DFT results

| Compound | Space group | System | Functional | Remark | Result | measured |
|---|---|---|---|---|---|---|
| Au2 La1 | Imma, No. 74 | - | LDA (VWN) | - | average DOS within approximately ±0.4 eV of the Fermi level 0.738 states/eV per atom | - |
| Bi1 Sb1 Se1 Te2 | R3m, No. 160 | - | PBE+D3(BJ) | - | arithmetic mean of the Voigt and Reuss shear moduli 24.61 GPa; Hill-averaged Young's modulus 61.03 GPa; elastic constant C11 82.96 GPa; elastic constant C12 20.04 GPa; elastic constant C13 26.48 GPa | - |
| cubic perovskite LaTiO3 | - | - | GGA-PBE | - | average DOS within approximately ±0.4 eV of the Fermi level 0.451 states/eV per atom | - |
| Al2 As5 Ga1 In2 | R3m, No. 160 | (11-20) face, 8.3 Å film | AM05 | - | ionization potential (IP) 4.99 eV | - |
| I1 Si2 Y3 | P-3m1, No. 164 | - | PET-OMat-S (machine-learned potential) | - | cell volume per atom 27.7 Å³ per atom | - |
| BC8 Ge | - | - | PET-MAD-S 1.6 (machine-learned potential) | - | cell volume per atom 21.2 Å³ per atom | Ge (Fd-3m): volume 22.64 Å³/atom (298 K, diffraction) |
| Cu3Au-type MnNi3 | - | (111) face, 6.2 Å film | GGA-PBE | - | average DOS within approximately ±0.2 eV of the Fermi level 1.227 states/eV per atom; near-E_F spin polarization -38.66 %; highest spin moment of any atom 3.666 μ_B | - |
| ilmenite-type MnGeO3 | - | - | GGA-PBEsol | - | highest spin moment of any atom 4.377 μ_B | ordered moment 4.6 μB (for Mn, 4.2 K, time-of-flight neutron powder diffraction) |
| Sn3H | - | sheet, with F for the outermost H | r2SCAN meta-GGA | doubtful: the gap is so narrow that the bands may be crossed or inverted | calculated VBM–CBM gap 0.02 eV | - |
| As1 Bi1 Ni2 | P-6m2, No. 187 | - | GGA-PBE | - | average DOS within approximately ±0.4 eV of the Fermi level 0.604 states/eV per atom | - |
| Li1 N3 Si2 | Cmc21, No. 36 | - | HSE06@PBE | - | calculated minimum direct energy gap 6.995 eV | - |
| O2 Si1 | - | film with its surfaces parallel to the (100) planes, about 8 Å thick, with S for the outermost O | GGA-PBE | - | calculated minimum direct energy gap 1.424 eV | - |
| ScAlN2 | P-4m2 | - | DFT-LDA | doubtful: it includes the strain energy of another functional's geometry | enthalpy of mixing ΔH_mix from the F-43m end members AlN and ScN 103.6 meV atom⁻¹ | - |
| SnGeSe4 | P2/m | - | PBE+D3(BJ) | - | average DOS within approximately ±0.4 eV of the Fermi level 0.227 states/eV per atom | - |
| Cl1 N1 Zn2 | R3m, No. 160 | - | PBE+D3(BJ) | - | elastic constant C44 5.03 GPa; Poisson's ratio (Voigt–Reuss–Hill average) 0.340 | - |
| Cu3 S2 Se2 Ta1 | Cmm2, No. 35 | - | GGA-PBEsol | - | highest zone-center phonon frequency of the computed cell 406.7 cm^-1; enthalpy of mixing ΔH_mix from the P-43m end members Cu3TaS4 and Cu3TaSe4 -3.710 meV atom⁻¹ | - |
| Cl8 Sc5 | C2/m, No. 12 | ultrathin sheet, 1 layer | PBE+D3(BJ) | - | avg. NN distance r_NN 2.544 Å; vertical distance between the top and bottom atoms 5.509 Å; unit cell dimension a 3.498 Å; unit cell dimension b 12.82 Å | - |
| InI | Cmcm | (010) surface, 12.4 Å film | r2SCAN meta-GGA | - | calculated VBM–CBM gap 1.87 eV | - |
| Ge1 S2 | P42/nmc, No. 137 | - | PBE+D3(BJ) | - | cell volume per atom 22.0 Å³ per atom | Ge1 S2 (I-42d): volume 22.88 Å³/atom (diffraction) |
| As1 Ga3 Sb2 | Imm2, No. 44 | - | PET-MAD-S 1.6 (machine-learned potential) | - | formation energy per atom -0.29 eV per atom | - |
| Fe1 Mn1 | - | film with its surfaces parallel to the (101) planes, about 8 Å thick ({111} on the underlying cubic axes), with Pt for the outermost Mn | GGA-PBEsol | doubtful: the cells may be in different spin or electronic states, so their differences needn't come from the stated change | magnetic moment per atom 0.54 μ_B/atom | - |
| Ag4 In1 | P-6m2, No. 187 | neutral missing In atom, 40-atom cell | r2SCAN meta-GGA | doubtful | average DOS within approximately ±0.4 eV of the Fermi level 0.235 states/eV per atom | - |
| C2 Si1 W1 | P3m1, No. 156 | - | GGA-PBEsol | - | unit cell dimension a 3.088 Å; unit-cell edge length c 5.583 Å | - |
| As2 Hg1 O6 | P-31m, No. 162 | (11-20) face, 5.0 Å film | GGA-PBE | - | electron affinity (EA) 4.74 eV | - |
| YLuV2O8 | I-4m2 | - | GGA-PBE | - | cell volume per atom 13.3 Å³ per atom | - |
| ordered Zr0.5Ti0.5N | R-3m, No. 166 | neutral missing Zr atom, 32-atom cell, from the pure elements | optB88-vdW | doubtful: it includes the strain energy of another functional's geometry | formation energy 2.75 eV | - |
| Pt1 Rh1 | P4/mmm, No. 123 | - | AM05 | - | average DOS within approximately ±0.4 eV of the Fermi level 1.566 states/eV per atom | - |
| ordered AlSb0.75As0.25 | P-43m, No. 215 | - | GW (G0W0@PBE) | - | calculated VBM–CBM gap 1.40 eV | - |
| hexagonal Pd2Ge | P-62m, No. 189 | (10-10) face, 11.6 Å film | GGA-PBEsol | - | work function Φ 4.80 eV | - |
| Fe3 Ni2 Pt1 | C2/m, No. 12 | - | EAM (force field) | - | speed of sound (shear waves, polycrystal) 1.952 km s⁻¹; θ_D from the mean sound velocity 291.9 K | - |
| Mg6 S1 Se2 Te3 | P-62m, No. 189 | - | PET-OMAD-S (machine-learned potential) | - | cell volume per atom 22.5 Å³ per atom | - |
| TaNbC2 | P-6m2 | neutral Nb vacancy, 32-atom cell | r2SCAN meta-GGA | - | average outward displacement of the defect's nearest neighbors 0.045 Å; displacement d_max of the most displaced host atom 0.112 Å | - |